Computed values

| Crystal | Symmetry | System | Method | Result | expt. |
|---|---|---|---|---|---|
| tetragonal BTO | - | - | r2SCAN | cell parameter a 3.973 Å; unit-cell parameter c 4.110 Å; ρ_calc 5.969 g/cc; average nearest-neighbor distance 2.085 Å; distance from oxygen to the closest atom in its first coordination shell 1.822 Å; maximum first-shell O–neighbour separation r_max 1.993 Å | a = 3.98, c = 4.01 Å (tetragonal perovskite, 298 K), density = 6.017 g/cm³ (theoretical (fully dense) density) |
| YS | Fm-3m | on the lattice of ScS | PET-OMat-S (machine-learned potential) | Voigt–Reuss–Hill shear modulus 49.67 GPa; Young's modulus (Voigt–Reuss–Hill average) 136.8 GPa; elastic tensor component C11 454.2 GPa; elastic tensor component C12 51.73 GPa; elastic tensor component C44 8.48 GPa; Hill-averaged Poisson ratio 0.377 | unstrained YS (Fm-3m): shear modulus = 48.88 GPa (single crystal, isotropic average of ultrasonic single-crystal elastic constants), Young's modulus = 125.5 GPa (single crystal, isotropic average of ultrasonic single-crystal elastic constants), C11 = 250 GPa, C12 = 20 GPa, C44 = 30 GPa, Poisson's ratio = 0.284 (single crystal, isotropic average of ultrasonic single-crystal elastic constants) |